Task: estimate the r2SCAN+rVV10 result for the monoclinic Te<sub>7</sub>S<sub>2</sub> (100) surface [C2, No. 5].
Answer: valence band maximum below the vacuum level 5.2 eV

Task: estimate the r²SCAN result for tetragonal RbZnAlAs<sub>2</sub> [I-4m2, No. 119].
Answer: E<sub>form</sub> -0.6 eV per atom

Q: What does r²SCAN give for the (211) surface of Si16C15N [I-43m]?
A: The surface energy γ is 3.5 J m-2.

Q: What does the Boltzmann equation for a metal (r2SCAN, scaled by Ziman's formula, with PBEsol's spin-orbit correction) give for hexagonal CaHf<sub>3</sub>B<sub>8</sub> [P6/mmm, No. 191] (spin-orbit: if heavy)?
A: The ρ<sub>ph</sub>(77 K) from Ziman's formula (r2SCAN, with any SOC correction) is 0.80 uOhm cm.

Q: What does r²SCAN give for beta-Y<sub>2</sub>Si<sub>2</sub>O<sub>7</sub> (temperature: 300)?
A: The largest eigenvalue of κ<sub>lat</sub> (r2SCAN, phonon BTE, T = 300 K) is 10.75 W/(m K), the lattice contribution to the thermal conductivity at 300 K (directional average, single isotope per element, r2SCAN + BTE) is 8.31 W/(m K), the four-phonon contribution to the total scattering rate of heat-carrying phonons at 300 K (BTE, r2SCAN) is 16.4 %, the cutoff MFP giving half of the total lattice thermal conductivity at 300 K by the BTE with the r2SCAN meta-GGA is 33.8 nm, the r2SCAN phonon thermal conductivity in the a direction at 300 K from Boltzmann transport theory is 10.70 W/(m K) and the lattice thermal cond. κ<sub>latt</sub> ∥ b (T = 300 K, r2SCAN, Boltzmann eq.) is 5.96 W/(m K).
When Y2Si2O7 (C2/m) is measured, the thermal conductivity is 6.5 W/(m K) (polycrystal, 295 K, TDTR on single grains).

Task: estimate the r2SCAN+D4 result for rhombohedral Si<sub>2</sub>Te<sub>3</sub> [R-3m, No. 166].
Answer: bulk modulus K 33 GPa

Task: estimate the r²SCAN result for L10 CoPt [P4/mmm].
Answer: average volume per atom 13 Å^3/atom
In experiments on it, the volume is 13.34 Å³/atom (diffraction).

Task: estimate the G₀W₀@r2SCAN (with r2SCAN's spin-orbit coupling added) result for tetragonal B<sub>2</sub>AsP [P-4m2, No. 115].
Answer: theoretical min. direct gap (G0W0, incl. SOC) 2.15 eV and theoretical E<sub>g</sub>,dir − E<sub>g</sub> (G0W0+SOC) 0.17 eV

Task: estimate the r2SCAN+rVV10 result for monoclinic PbSnGe<sub>2</sub>Te<sub>4</sub> [Cm, No. 8].
Answer: E<sub>form</sub> -0.2 eV per atom

Task: estimate the r2SCAN+rVV10 result for orthorhombic ordered BeTe<sub>0.8</sub>Se<sub>0.2</sub> [Imm2, No. 44] (temperature: 300).
Answer: κ<sub>L</sub> along c at 300 K (r2SCAN-BTE) 38.11 W/(m K)

Q: What does r2SCAN+U give for CuTaO3 [R-3c]?
A: The E<sub>form</sub> is -2.4 eV per atom.

Q: What does first-order quasi-harmonic phonons in HSE06 (with r2SCAN's k-mesh correction) give for cubic MgS [F-43m, No. 216]?
A: The HSE06 volume at 300 K including vibrational effects is 22.89 Å^3/atom and the HSE06 share of the thermal expansion from γ > 0 modes offset by γ < 0 modes at 300 K is 33 %.
In the lab, MgS (Fm-3m) shows a volume of 17.61 Å³/atom (diffraction).

Task: estimate the r²SCAN result for the Si-III (211) surface.
Answer: surface energy γ 1.1 J m-2
Measurements on Si (Fd-3m) find a surface energy of 1.24 J/m².

Task: estimate the Boltzmann equation in r2SCAN+rVV10, with S's mass set to 55 result for cubic PdSnS [P2<sub>1</sub>3, No. 198] (temperature: 300, mass of: S, mass: 55.0).
Answer: orientation-averaged phonon thermal conductivity at 300 K from the Boltzmann transport equation using r²SCAN and a modified mass for one element 10.70 W/(m K), phonon thermal conductivity κ<sub>ph</sub> in the highest-κ direction at 300 K, from the Boltzmann equation with r2SCAN and a modified mass for one element 10.70 W/(m K), r2SCAN BTE phonon thermal conductivity κ<sub>ph</sub> in the direction of poorest heat conduction at 300 K, with one element assigned a different mass 10.70 W/(m K), κ<sub>L</sub>,max/κ<sub>L</sub>,min at 300 K (r²SCAN, BTE, mass of one element modified) 1.00, mean phonon thermal conductivity of the isotopically pure crystal at 300 K from the Boltzmann transport equation in r2SCAN, with the mass of one element altered 11.04 W/(m K) and average frequency-normalised phonon broadening at 300 K from Boltzmann transport in r2SCAN with a modified mass for one element 0.50 %

Q: What does r²SCAN give for the rhombohedral Fe<sub>4</sub>CoGa<sub>2</sub> (10-14) surface [R-3m, No. 166]?
A: The surface energy γ is 2.0 J m-2.

Task: estimate the Eliashberg theory (on r2SCAN's linear response, with PBEsol's spin-orbit correction) result for TlSn4 [R-3m] (spin-orbit: if heavy).
Answer: coherence length ξ of the defect-free superconductor from r2SCAN, with any correction for spin-orbit interaction 149 nm, relative spread of the superconducting gap over the Fermi surface (r2SCAN, with any SOC correction) 28 % and electron–phonon coupling constant times mean square phonon energy 69 meV²